DFT results

DFT (LDA) gives D03 GaFe3 a net magnetic moment μ of 1.48 μB per atom. DFT-PBE predicts that antiperovskite PdFe3N (+2.4% equibiaxial strain in (001), other strain components zero) has a net magnetic moment μ of 1.68 μB per atom. DFT (LDA) predicts that Ti2RuIrO8 in Cmm2 (-2% uniaxial strain along [010]) has a net magnetic moment μ of 0.00 μB per atom. Measurements on HoB2 (P6/mmm) find a net moment of 3 μB/atom (in a field of 5 T, at 2 K, by magnetisation, on a single crystal). DFT (LDA) predicts that HoB2 in P6/mmm (-2% biaxial strain in the (0001) plane) has a net magnetic moment μ of 1.39 μB per atom. DFT-r2SCAN predicts that V2Sn3S2Se8 in P3m1 has a net magnetic moment μ of 0.15 μB per atom. DFT-r2SCAN gives V2MnBa2O9 in P21 a net magnetic moment μ of 0.21 μB per atom. PBE+U gives Ni2LuLaO6 in Imm2 (ferromagnetic) a net magnetic moment μ of 0.20 μB per atom. DFT-PBEsol predicts that Mn4CuLiS8 in F-43m has a net magnetic moment μ of 0.71 μB per atom. Experiment gives PtCo (tetragonal, P4/mmm) at ambient pressure a saturation moment per atom of 1.18 μB (low temperature). vdW-DF-C09 predicts that Bh-ordered PtCo (4 GPa) has a net magnetic moment μ of 1.09 μB per atom. DFT (LDA) predicts that cubic double perovskite Sr2MnWO6 in Fm-3m has a net magnetic moment μ of 0.10 μB per atom. vdW-DF-cx gives CoFePb2O6 in Fm-3m (12 GPa) a net magnetic moment μ of 0.42 μB per atom. DFT-PBE predicts that NaTiSi2O6 in C2/c (+1.5% uniaxial strain along [100]) has a net magnetic moment μ of 0.10 μB per atom. DFT-PBE predicts that CoPt3AgCd3 in P4mm has a net magnetic moment μ of 0.21 μB per atom. PBE+D3(BJ) gives VWS2Se2 in P3m1 ((0001) in-plane biaxial strain of +2%) a net magnetic moment μ of 0.14 μB per atom. DFT-r2SCAN predicts that VNi2LaO7 in Pmmn has a net magnetic moment μ of 0.00 μB per atom. DFT (LDA) predicts that Ni3Co2Fe in P2/m has a net magnetic moment μ of 1.24 μB per atom. PBE+U predicts that Ni9Ca4O17 in C2 has a net magnetic moment μ of 0.47 μB per atom. DFT (LDA) predicts that MnCdSe2 in Pm ((100) in-plane biaxial strain of +1%) has a net magnetic moment μ of 0.00 μB per atom. DFT-r2SCAN predicts that CrFePtNi in Pmm2 (-0.75% biaxial strain in the (100) plane) has a net magnetic moment μ of 0.00 μB per atom. DFT (LDA) gives MnFeNi6 in P4/mmm a net magnetic moment μ of 1.15 μB per atom. Experiment gives unstrained Li2CoCl4 (Cmmm) a saturation moment per atom of 0.34 μB (powder, in a saturating field, 2.5 K, SQUID magnetisation at 70 kOe). DFT-PBEsol predicts that Li2CoCl4 in Cmmm (-3% biaxial strain in the (001) plane) has a net magnetic moment μ of 0.43 μB per atom. DFT (LDA) predicts that FeCoPt in C2/m (+2% biaxial strain in the (100) plane) has a net magnetic moment μ of 1.52 μB per atom. DFT (LDA) gives CrCTe in Pmn21 ((010) in-plane biaxial strain of +2%) a net magnetic moment μ of 0.72 μB per atom. DFT-PBEsol predicts that Ti4Co5Ni in P4/mmm (-1% biaxial strain in the (110) plane) has a net magnetic moment μ of 0.07 μB per atom. AM05+U predicts that MnCaC2O6 in R-3 (constrained to the CaMgC2O6 lattice) has a net magnetic moment μ of 0.50 μB per atom. DFT (LDA) gives Co2Ta in Fd-3m ((111) in-plane biaxial strain of +0.5%) a net magnetic moment μ of 0.15 μB per atom. DFT-r2SCAN predicts that NiAs2O4 in P42/mbc has a net magnetic moment μ of 0.00 μB per atom. DFT-PBE predicts that PbCdPt2Ce2 in Cm ((001) in-plane biaxial strain of +3%) has a net magnetic moment μ of 0.23 μB per atom. DFT-PBEsol predicts that CeTl3F6 in Fm-3m (0.5 GPa) has a net magnetic moment μ of 0.08 μB per atom. SCAN predicts that PbMgFe4 in P-6m2 (10 GPa) has a net magnetic moment μ of 1.72 μB per atom. LAK gives CuPdCo in P-3m1 ((0001) in-plane biaxial strain of -0.75%) a net magnetic moment μ of 0.71 μB per atom. HSEsol gives VWNb2O8 in Cmm2 (-4.5% equibiaxial strain in (001), other strain components zero) a net magnetic moment μ of 0.24 μB per atom.